calcium polonide (space group P6_3/mmc, No. 194) (temperature: 300, mass of: Ca, mass: 87.6) was studied in Boltzmann equation in r2SCAN+rVV10, with Ca's mass set to 87.6, where its share of the lattice thermal conductivity that is tunnelling between modes at 300 K by the Boltzmann equation in r2SCAN, with one element's mass changed equals 3.71 %, its share of the heat-carrying phonons' scattering that is by four-phonon collisions at 300 K by the Boltzmann equation in r2SCAN, with one element's mass changed equals 10.1 %, its free path beyond which half of the heat is carried at 300 K by the Boltzmann equation in r2SCAN, with one element's mass changed equals 25.1 nm, its lattice thermal conductivity along a at 300 K by the Boltzmann equation in r2SCAN, with one element's mass changed equals 2.97 W/(m K), its lattice thermal conductivity along b at 300 K by the Boltzmann equation in r2SCAN, with one element's mass changed equals 2.97 W/(m K) and its lattice thermal conductivity along c at 300 K by the Boltzmann equation in r2SCAN, with one element's mass changed equals 3.61 W/(m K). Within PBE0, HfTiO4 (space group I41/amd) is found to have a net magnetic moment of 0.0 μB per atom. MgSiP2 (space group Pna21) was studied in HSEsol, where its calculated least direct gap equals 2.57 eV and its density equals 2.30 g/cm³. Experimentally, MgSiP2 (chalcopyrite, I-42d) has a band gap of 2.34 eV (UV-vis-NIR transmittance) and a density of 2.29 g/cm³ (from lattice constants). Within a photodiode's simulation (drift-diffusion, with HSE06's gap and AMSET on r2SCAN's bands), HgZn7Te8 (space group F-43m) (wavelength: 670, thickness: 2500, diameter: 30, bias: 5, gap: HSE06, bands: semilocal) is found to have a photodiode bandwidth of 15.22 GHz, a quantum efficiency at 670 nm of 100 %, a bandwidth-efficiency product of 15.22 GHz and a saturation current density of 1466.0 A/cm². Ir3Ge2Te (space group P2_1/m, No. 11) was studied in r2SCAN+rVV10, where its volume equals 18 Å³ per atom. Ra4Pb3Sn (space group Pmm2, No. 25) was studied in isotropic Eliashberg theory in r2SCAN, where its superconducting temperature by isotropic Eliashberg theory in r2SCAN equals 0.0 K. TlBaLaSc2Se2S4 (space group P-1, No. 2) was studied in r2SCAN, where its net magnetic moment equals 0.0 μB per atom. Cu9Sc5Se12 (space group Pm, No. 6) was studied in perturbation theory (r2SCAN), where its electronic permittivity, as AMSET was given it equals 11.4. CuNb2HS4 (space group Pmma) was studied in HSE06+D3, where its formation energy equals -1.0 eV per atom. Mg2IrAg (space group Fm-3m, No. 225) was studied in r2SCAN, where its bulk modulus equals 110 GPa. Within r2SCAN, MgBe2P2 (space group P-3m1) is found to have a net magnetic moment of 0.0 μB per atom. Y3Zr2In3 (space group P6_3/mcm, No. 193) was studied in r2SCAN, where its largest atomic moment equals 0.64 μB, its magnetisation equals 0.00 T, its size of the spin polarisation at Fermi level equals 0.00 % and its lead of parallel spins over the best other order equals -32 meV per magnetic atom. RbKSnSi3As6 (space group C2/c) was studied in r2SCAN, where its volume equals 27 Å³ per atom. Within r2SCAN, the (01-11) facet of TiMo2 (space group P-3m1, No. 164) is found to have a work function of 4.6 eV. Lu5Zr3Co16 (space group P-4m2) was studied in r2SCAN, quasi-harmonic to first order, where its mean linear thermal expansion at 300 K by r2SCAN equals 11.0 10⁻⁶/K, its mean linear thermal expansion from 300 to 1000 K by r2SCAN equals 11.5 10⁻⁶/K, its mean Grüneisen parameter at 300 K by r2SCAN equals 1.56 and its thermal pressure coefficient at 300 K by r2SCAN equals 4.32 MPa/K. KCu4S3 (space group P4/mmm, No. 123) was studied in r2SCAN, where its calculated band gap equals 0.0 eV. In the lab, it shows a band gap of 0 eV (metallic, no gap). BePd2S3 (space group P-4m2, No. 115) (temperature: 300) was studied in Boltzmann equation in PET-MAD, on a structure that the potential relaxed and DFT didn't, where its share of the lattice thermal conductivity that is tunnelling between modes at 300 K by the Boltzmann equation in a learned potential equals 0.44 %, its share of the heat-carrying phonons' scattering that is by four-phonon collisions at 300 K by the Boltzmann equation in a learned potential equals 6.2 %, its free path beyond which half of the heat is carried at 300 K by the Boltzmann equation in a learned potential equals 98.7 nm, its lattice thermal conductivity along a at 300 K by the Boltzmann equation in a learned potential equals 37.17 W/(m K), its lattice thermal conductivity along b at 300 K by the Boltzmann equation in a learned potential equals 37.17 W/(m K) and its lattice thermal conductivity along c at 300 K by the Boltzmann equation in a learned potential equals 8.74 W/(m K). Within r2SCAN+rVV10, Ag3AuIn2Ga2Te8 (space group P-4, No. 81) is found to have a shear modulus of 16 GPa and a Young's modulus of 43 GPa. LiCd2AlTe4 (space group Pmn2_1, No. 31) was studied in r2SCAN+rVV10, where its shear modulus equals 14 GPa and its Young's modulus equals 36 GPa. PtNbO2 (space group P-6m2, No. 187) was studied in r2SCAN, intrinsic part, bands filled at 300 K, where its spin Hall conductivity in r2SCAN equals 230 ħ/e S/cm and its spin Hall conductivity in r2SCAN with the spin along its own flow equals 319 ħ/e S/cm. TiMo2C2 (space group P-3m1, No. 164) was studied in r2SCAN, where its formation energy equals -0.5 eV per atom. Os4Al7Ge (space group P4mm, No. 99) was studied in r2SCAN, where its density equals 10.19 g/cm³, its energy above competing phases equals 65 meV/atom, its cohesive energy equals 5.62 eV/atom and its states at Fermi level equals 0.32 per eV per atom. ScAg4 (space group I4/m, No. 87) was studied in r2SCAN, where its mean linear thermal expansion at 300 K in the full quasi-harmonic approximation by r2SCAN equals 18.8 10⁻⁶/K, its share of the positive part of the expansion at 300 K that modes with a negative Grüneisen parameter cancel, by r2SCAN equals 0.00 % and its mismatch between 21 × 10⁻⁶/K and the mean linear thermal expansion at 300 K by r2SCAN equals 4.3 10⁻⁶/K. Within r2SCAN, NaDy3Mn4B16 (space group Pm, No. 6) is found to have a volume of 10 Å³ per atom. PHF4 (space group Cmcm) was studied in r2SCAN+rVV10, where its formation energy equals -2.3 eV per atom. Within HSE06, Cs4CdBi2 (space group R-3m, No. 166) is found to have a calculated band gap of 0.9 eV. Within r2SCAN, Sr4Ti4N7 (space group P-42m, No. 111) is found to have a shear modulus of 44 GPa and a Young's modulus of 117 GPa. ordered Ga0.5Al1.5Se3 (space group P6, No. 168) was studied in r2SCAN, where its calculated least direct gap equals 2.68 eV. Within r2SCAN+rVV10, Nb2PdTe6 (space group P-31m, No. 162) is found to have a density of 7.03 g/cm³, a cohesive energy of 4.01 eV/atom and a states at Fermi level of 0.659 per eV per atom. MnAg3 (space group Pm-3m) was studied in r2SCAN, where its density equals 9.19 g/cm³, its energy above competing phases equals 69 meV/atom, its cohesive energy equals 2.90 eV/atom and its states at Fermi level equals 0.39 per eV per atom. RbSnF3 (space group Pnma, No. 62) was studied in HSE06, where its calculated least direct gap equals 4.65 eV. Ag3Sn2Si3P6 (space group I-43m, No. 217) was studied in r2SCANh, where its formation energy equals -0.2 eV per atom.